{"compound": "3C-silicon carbide", "space_group": "F-43m", "system": "uniaxially strained by +2% along [001], zero transverse strain", "method": "MACE-MPA-0 (machine-learned potential)", "strain energy per atom [meV per atom]": 4.440, "longitudinal stress in uniaxial tension (+) or compression (−) [GPa]": 6.720}
{"compound": "ZnSO4 (zinc sulfate)", "space_group": "F-43m", "method": "DFT (PBE)", "E_f [eV per atom]": -1.37, "experiment": "ZnSO4 (Pnma): formation enthalpy = -978.55 kJ/mol, or -1.6903 eV/atom (298 K)"}
{"compound": "Si4CGe3", "space_group": "Pm", "system": "+1.2% uniaxial strain along [001]", "method": "DFT (PBE)", "strain energy per atom [meV per atom]": 1.669, "longitudinal stress in uniaxial tension (+) or compression (−) [GPa]": 2.442}
{"compound": "Co3In2Mn3N2", "space_group": "Pmmm", "method": "MACE-MPA-0 (machine-learned potential)", "E_f [eV per atom]": -0.18}
{"compound": "O2PtZn", "space_group": "P4/nmm", "system": "biaxial ε∥ = -2.25%, (001) plane", "method": "rev-vdW-DF2", "remark": "doubtful", "electron band mass [m0]": 0.22}
{"compound": "AlInO3", "space_group": "Cm", "method": "DFT (PBEsol)", "volume [A^3/atom]": 11.1}
{"compound": "Ce2CoO6Zr", "space_group": "Fm-3m", "method": "DFT (PBE)", "density of states within about 0.2 eV of the Fermi energy [states/eV per atom]": 1.457, "spin polarisation near the Fermi level [%]": 99.98, "maximum atom-resolved spin moment [Bohr magnetons]": 1.132}
{"compound": "AlAu4Ga7", "space_group": "Amm2", "method": "DFT-LDA", "density of states within about 0.4 eV of the Fermi energy [states/eV per atom]": 0.287}
{"compound": "GeSi2Sn", "space_group": "P-4m2", "system": "biaxial ε∥ = +1%, (001) plane", "method": "DFT (PBE)", "computed direct gap Eg,dir [eV]": 0.208}
{"compound": "Hf3ZrSe8", "space_group": "Amm2", "method": "DFT (PBEsol)", "remark": "doubtful: the gap is so narrow that the bands may be crossed or inverted", "computed direct gap Eg,dir [eV]": 0.174}
{"compound": "HfO8Si2Sn", "space_group": "Pmmm", "method": "TASK", "electron band mass [m0]": 0.47}
{"compound": "GaVO4 (gallium vanadate)", "space_group": "Cmmm", "method": "MACE-MPA-0+D3(BJ) (machine-learned potential)", "bulk modulus [GPa]": 190}
{"compound": "PtS4W", "space_group": "P2/m", "method": "PBE+D3(BJ)", "density of states within about 0.2 eV of the Fermi energy [states/eV per atom]": 0.468}
{"compound": "BaSrTi2O6 (BST50)", "space_group": "P4/mmm", "method": "PET-MAD-S 1.6 (machine-learned potential)", "volume [A^3/atom]": 12.3}
{"compound": "willemite-II Si3N4", "space_group": "I-43d", "method": "DFT-LDA", "computed band gap Eg [eV]": 3.92, "experiment": "Si3N4 (amorphous): band gap = 5.0 eV (stoichiometric)"}
{"compound": "TiGeO4", "space_group": "Cmmm", "system": "+0.8% biaxial strain in the (001) plane", "method": "DFT (PBE)", "unit-cell edge length a [Å]": 6.530, "cell length b [Å]": 6.557, "c-axis length [Å]": 2.907, "crystallographic density Dx [g/cc]": 4.923, "average nearest-neighbor distance ⟨dNN⟩ [Å]": 1.929, "shortest center-to-vertex distance in the Ti coordination polyhedron [Å]": 1.944}
{"compound": "Cu3Ni3Sn2", "space_group": "Pm", "method": "PET-OMat-S (machine-learned potential)", "E_f [eV per atom]": -0.10}
{"compound": "BaSn2PAs", "space_group": "P4mm", "system": "at 1.5 GPa", "method": "DFT (PBEsol)", "volume [A^3/atom]": 31.8}
{"compound": "Gd2O2Se (gadolinium oxyselenide)", "space_group": "P-3m1", "system": "+0.75% [0001] uniaxial strain", "method": "SevenNet-l3i5+D3(BJ) (machine-learned potential)", "lowest zone-center optical phonon frequency (negative if imaginary) [1/cm]": 95.08}
{"compound": "In", "space_group": "I4/mmm", "method": "DFT-LDA", "density of states within about 0.2 eV of the Fermi energy [states/eV per atom]": 0.464, "average Fermi velocity [10⁵ m/s]": 14.11}
{"compound": "Ba2O9PbSn3", "space_group": "P4/mmm", "system": "pressurized to 10 GPa", "method": "DFT (PBE)", "volume [A^3/atom]": 13.5}
{"compound": "CdSiO3", "space_group": "R32", "system": "on the lattice of ZnSiO3", "method": "HSE06@PBE", "computed direct gap Eg,dir [eV]": 4.842, "experiment": "unstrained CdSiO3 (P21/c): band gap = 5.1 eV (powder, 10 K, synchrotron UV-VUV luminescence excitation edge)"}
{"compound": "MgHg2PAs", "space_group": "P3m1", "method": "DFT (PBEsol)", "density of states within about 0.2 eV of the Fermi energy [states/eV per atom]": 0.254, "G_VRH [GPa]": 14.78, "Young's modulus (Voigt–Reuss–Hill average) [GPa]": 41.03, "elastic stiffness constant C11 [GPa]": 84.46, "elastic stiffness constant C12 [GPa]": 65.80, "elastic stiffness constant C13 [GPa]": 42.35}
{"compound": "TiO (titanium monoxide)", "space_group": "P-62m", "method": "DFT (PBEsol)", "crystallographic density Dx [g/cc]": 5.252, "average nearest-neighbor distance ⟨dNN⟩ [Å]": 2.001, "unit-cell edge length a [Å]": 4.963, "c-axis length [Å]": 2.839, "shortest interatomic distance involving Ti [Å]": 1.959, "experiment": "a = 4.994, c = 2.877 Å (single crystal, X-ray diffraction); TiO (cubic, Fm-3m): density = 4.93 g/cm³"}
{"compound": "AsCuSiZr", "space_group": "P4/nmm", "system": "+2% (001) biaxial strain, out-of-plane dimension fixed", "method": "r2SCAN meta-GGA", "average nearest-neighbor distance ⟨dNN⟩ [Å]": 2.624, "shortest center-to-vertex distance in the Cu coordination polyhedron [Å]": 2.522, "longest Cu bond length in the first coordination shell [Å]": 2.633}
{"compound": "Be4S5Se3", "space_group": "P1", "method": "DFT (PBE)", "orientationally averaged effective hole mass (harmonic average) [m0]": 1.082}
{"compound": "antifluorite lithium telluride", "method": "DFT (PBE)", "remark": "without LO-TO splitting", "highest phonon wavenumber at q = 0 (without LO–TO splitting) [1/cm]": 294}
{"compound": "iron phosphate-II", "system": "biaxial ε∥ = -1%, (001) plane", "method": "DFT (PBEsol)", "total magnetic moment per atom [μB/atom]": 0.80}
{"compound": "Hf2Se6Zr", "system": "atomically thin sheet", "method": "HSE06@PBE", "computed band gap Eg [eV]": 1.26}
{"compound": "AsBrRu", "space_group": "P-6m2", "system": "with the lattice vectors of MoAsBr", "method": "DFT (PBE)", "density of states within about 0.2 eV of the Fermi energy [states/eV per atom]": 1.213, "maximum atom-resolved spin moment [Bohr magnetons]": 0.000}
{"compound": "anatase TiO2", "space_group": "I41/amd", "method": "HSEsol", "computed band gap Eg [eV]": 3.55, "experiment": "band gap = 3.2 eV (anatase, bulk)"}
{"compound": "CdHgS8Zn6", "space_group": "P3m1", "system": "strained +2.25% in shear between [11-20] and [1-100]", "method": "DFT (PBEsol)", "average nearest-neighbor distance ⟨dNN⟩ [Å]": 2.351, "shortest center-to-vertex distance in the Cd coordination polyhedron [Å]": 2.470, "longest Cd bond length in the first coordination shell [Å]": 2.493}